DFT results

| Crystal | Space group | System | Functional | Remark | Atomic volume [Å³/atom] | experimental value |
|---|---|---|---|---|---|---|
| Th3P4-type hafnium(IV) nitride | - | uniaxial strain ∥ [111]: -2.4% | DFT-PBEsol | - | 10.4 | unstrained Hf3N4 (I-43d): volume = 10.75 Å³/atom (diffraction) |
| Zr2PtNiSi4 | No. 36 | Cmc21 ordering, 50% unlike pairs | DFT-PBEsol | - | 15.5 | - |
| GaSF | No. 156 | pressurized to 0.5 GPa | r2SCAN+D3(BJ) | - | 18.9 | - |
| indium monoselenide | No. 139 | - | DFT (LDA) | - | 23.5 | - |
| Rb2AsGeH | No. 11 | - | rev-vdW-DF2 | - | 28.3 | - |
| Sb2Al5P4As3 | No. 160 | - | DFT-PBEsol | - | 23.8 | - |
| Al2TaC2 | C2/c | - | DFT-r2SCAN | - | 11.7 | - |
| CdHg2ZnS4 | No. 42 | - | Stillinger-Weber (force field) | - | 23.7 | - |
| CdHgZn2S4 | No. 5 | - | DFT-PBEsol | - | 21.9 | - |
| C14H8S2 | No. 14 | - | PET-OMAD-S+D3(BJ) (machine-learned potential) | - | 10.3 | volume = 11.02 Å³/atom (123 K, diffraction) |
| CsNa2AgO2 | I4/mmm | - | DFT (LDA) | - | 17.6 | - |
| Sn3SiS4Se4 | No. 10 | +1.5% (100) biaxial strain | PET-OMAD-S+D3(BJ) (machine-learned potential) | doubtful: it relaxed to a cell whose proportions differ from the given one's by over 8% | 21.7 | - |
| orthorhombic perovskite bismuth indate | No. 33 | - | PET-MAD-S 1.6 (machine-learned potential) | - | 14.1 | volume = 13.99 Å³/atom (diffraction) |
| In2CuMnS4 | No. 38 | - | MACE-MPA-0 (machine-learned potential) | - | 23.1 | - |
| Hf3PtS8 | No. 164 | - | r2SCAN+D3(BJ) | - | 21.3 | - |
| Sc4CoAg2Ga | No. 166 | - | DFT-HSE06 | - | 18.5 | - |